r2SCAN predicts that a (001)-oriented alpha-cristobalite-like CO2 surface (No. 92) (5.6 Å thick layer) has a calculated E_gap of 6.01 eV.

HSE06@PBE gives ordered In0.2Ga0.4Al0.4As (No. 8) a calculated E_gap of 1.19 eV.

vdW-DF-cx predicts that Zr3S2Se2Te2 (No. 5) (remark: doubtful: the gap is so narrow that the bands may be crossed or inverted) has a calculated E_gap of 0.08 eV.

LDA gives a (110) slab of roquesite (CuInS2) (3.9 Å thick layer) a calculated E_gap of 1.45 eV. Experimentally, bulk CuInS2 (chalcopyrite, I-42d) has a band gap of 1.55 eV (single crystal, optical absorption).

mBJ gives Pb4O2SeTe (P2/m) (remark: doubtful: the gap is so narrow that the bands may be crossed or inverted) a calculated E_gap of 0.10 eV.

PBE gives a (11-20) film of HfAl (about 8 Å thick) a calculated E_gap of 0.00 eV.

vdW-DF-C09 predicts that a (0001) slab of indium gallium oxide (InGaO3) (No. 148) (18.8 Å thick layer) has a calculated E_gap of 1.68 eV. In the lab, bulk InGaO3 (β-Ga2O3 type, C2/m) shows a band gap of 3.3 eV (approximate).

PBE0+D3(BJ)-ATM predicts that a 2D sheet of gallium sulfide (GaS) (No. 166) (2L) has a calculated E_gap of 3.66 eV. In experiments on GaS (3-layer polytype, R-3m), the band gap is 2.55 eV (film, room-temperature photoluminescence).